Simulation summary

Formula	Symmetry	System	Functional	Remark	Average volume per atom [Å3/atom]	expt.
rhombohedral Hf2Ta3V2C7	R3m, #160	-	DFT (PBEsol)	-	10.7	-
monoclinic AgSbCl4	C2/m, #12	+1% (100) biaxial strain	vdW-DF-cx	-	27.2	-
trigonal W4Se7Te	P3m1, #156	-4.5% (0001) biaxial strain	PBE+D3(BJ)	-	18.9	-
rhombohedral LuFeAl2O6	R32, #155	-	DFT (PBE)	not the ground state	9.8	-
rhombohedral LiAgF3	R3c, #161	-	DFT (PBE)	-	13.2	-
orthorhombic AuAgSn2	Pmma, #51	-	PET-OMat-S (machine-learned potential)	-	24.1	-
orthorhombic AgMg2GaSe4	Pmn21, #31	-	r2SCAN meta-GGA	-	25.6	-
cubic perovskite AlBiO3	-	P = 2.5 GPa	PET-OMat-S+D3(BJ) (machine-learned potential)	-	10.5	-
MgZn4O5	P3m1	+3% uniaxial strain along [1-100]	DFT (PBEsol)	-	11.9	-
trigonal CdMgTe2	P3m1, #156	+0.8% (0001) biaxial strain	DFT (PBEsol)	-	34.1	-
Al2MnCu	P4/mmm	-	PET-OMat-S (machine-learned potential)	-	13.2	-
Ba2ZrTiO6	Pmm2	at 6 GPa	MACE-MPA-0 (machine-learned potential)	-	13.9	-
InTe	Fm-3m	at 1.5 GPa	PET-OMat-S (machine-learned potential)	-	30.2	InTe (Fm-3m) at ambient pressure: volume 29.22 Å³/atom (diffraction)
tetragonal Cu2Cd2N	P4/mmm, #123	P = 1.5 GPa	PET-MAD-S 1.6 (machine-learned potential)	-	14.8	-
tetragonal La2ScAlO6	I4/m, #87	[100] axis strained uniaxially by -2%	MACE-MPA-0 (machine-learned potential)	-	12.1	-
PbSi11	P3m1	-	SevenNet-l3i5 (machine-learned potential)	-	22.2	-
cubic TiCr3N4	Pm-3m, #221	-	PET-OMat-S (machine-learned potential)	-	9.0	-
NiAs-type CrSb	-	-	DFT (PBEsol)	-	19.3	volume 19.88 Å³/atom (diffraction)
tetragonal Ta2Co	I4/mcm, #140	-1% (001) biaxial strain	EAM (force field)	-	15.6	unstrained Ta2Co (I4/mcm): volume 15.49 Å³/atom (diffraction)
orthorhombic CSi3	Fmm2, #42	-	DFT (PBE)	-	15.7	-
monoclinic SnGe3S4	C2/m, #12	-	DFT-LDA	-	19.9	-
monoclinic SnGeO3	C2/m, #12	+0.75% (001) biaxial strain	r2SCAN+rVV10	-	13.6	-
orthorhombic tridymite (SiO2)	C2221, #20	-	Tersoff (force field)	-	15.7	volume 15.08 Å³/atom (diffraction)
cubic LaAlO3	Pm-3m, #221	-	PET-OMat-S (machine-learned potential)	-	11.1	volume 11.08 Å³/atom (diffraction)
α-Ti	-	-	r2SCAN+rVV10	-	17.2	volume 17.64 Å³/atom (diffraction)
orthorhombic VCr2O3F3	Pmn21, #31	-	PBE+U	-	11.3	-
trigonal Nb4SSe7	P3m1, #156	-	GFN1-xTB (tight binding)	-	17.2	-
rhombohedral GeBi2Te4	R3m, #160	-	GFN1-xTB (tight binding)	-	28.4	GeBi2Te4 (R-3m): volume 29.61 Å³/atom (diffraction)
Ga2AlBN4	P3m1	-	r2SCAN+rVV10	-	9.1	-
tetragonal ZnIn2Se4	I-4, #82	+2% (001) biaxial strain	PBE+D4	-	27.3	unstrained ZnIn2Se4 (I-4): volume 26.60 Å³/atom (diffraction)
WMoS4	P-6m2	at 1 GPa	GFN1-xTB (tight binding)	-	17.0	-
antifluorite Rb2S	Fm-3m, #225	P = 1 GPa	CHGNet 0.3.0 (machine-learned potential)	-	37.6	Rb2S (Fm-3m) at ambient pressure: volume 37.31 Å³/atom (diffraction)